Formula & Symmetry & Case & Functional & Remark & Result & expt. \\
\hline
orthorhombic Ga$_2$BP$_3$ & Cmc2$_1$, orthorhombic & - & PET-MAD-S 1.6 (machine-learned potential) & - & bulk modulus 101 GPa & - \\
hexagonal Ti$_2$NbAlC$_2$ & P6$_3$mc, hexagonal & - & DFT (PBEsol) & - & density of states within about 0.4 eV of the Fermi level 0.339 states/eV per atom; shear modulus (Hill average) 137.8 GPa; Young's modulus (Hill average) 329.9 GPa; elastic constant C11 370.8 GPa; elastic constant C12 84.12 GPa; elastic constant C13 101.7 GPa & - \\
2H-tungsten disulphide & - & (0001)-plane biaxial strain: +0.75% & DFT-LDA & - & volume 17.3 Å³ per atom & unstrained WS2 (P63/mmc): volume = 17.68 Å³/atom (diffraction) \\
monoclinic Y$_4$CNS$_2$ & P2/m, monoclinic & - & vdW-DF & - & density of states within about 0.2 eV of the Fermi level 0.238 states/eV per atom & - \\
orthorhombic TiGeO$_4$ & Cmmm, orthorhombic & under uniaxial strain of +1.5% in the [001] direction, other dimensions fixed & HSE06 hybrid DFT & - & calculated smallest direct gap 2.810 eV & - \\
Cr2Ta2C3 & C2/m & +3% biaxial strain in the (010) plane & r2SCAN+rVV10 & - & volume 11.2 Å³ per atom & - \\
rhombohedral CdSnAsSb & R3m, rhombohedral & under uniaxial strain of +4.5% in the [0001] direction, other dimensions fixed & r2SCAN meta-GGA & without LO-TO splitting & highest zone-center phonon frequency 216 cm⁻¹ & - \\
CaRuO3 & Cmcm & - & DFT (PBEsol) & - & bulk modulus 178 GPa & - \\
tetragonal silicon(IV) sulfide & - & (001)-plane biaxial strain: -1.6% & PBE0-1/3 & - & volume 21.8 Å³ per atom & unstrained SiS2 (I-42d): volume = 21.34 Å³/atom (diffraction) \\
hexagonal Ag$_2$SbTe & P-6m2, hexagonal & - & WC & - & volume 23.7 Å³ per atom & - \\
rhombohedral Ba$_2$SbCl & R-3m, rhombohedral & - & PET-OMAD-S (machine-learned potential) & - & bulk modulus 23 GPa & - \\
rhombohedral Y$_2$GeS & R-3m, rhombohedral & - & DFT (PBEsol) & - & lowest optical phonon at the zone centre (negative if imaginary) 135.1 cm⁻¹ & - \\